First-principles data

With PBEsol, we obtain for Sc$_{3}$TaO$_{7}$ (scandium tantalum oxide) (C222$_{1}$) (ε$_{biax}$ = +2% in the (001) plane) a calculated minimum vertical band gap of 3.436 eV.

Calculations on ordered In$_{0.25}$Ga$_{0.75}$N (Amm2) (ε$_{biax}$ = -1% in the (010) plane) with HSE06@PBE yield a calculated minimum vertical band gap of 1.778 eV. In experiments on In0.25Ga0.75N (alloy, P63mc), the band gap is 2.55 eV (film, 105 nm, 295 K, optical transmission).

With PBE+rVV10L, we obtain for InGa$_{5}$P$_{6}$ (indium gallium phosphide) (Cm) (+3% (001) biaxial strain, out-of-plane dimension fixed) a calculated minimum vertical band gap of 0.648 eV.

Calculations on SnO$_{2}$ (tin oxide) (P4$_{2}$/nmc) with HSE06 yield a calculated minimum vertical band gap of 2.905 eV. Experiment gives SnO2 (rutile, P42/mnm) a band gap of 3.8 eV (powder, UV-vis-NIR diffuse reflectance).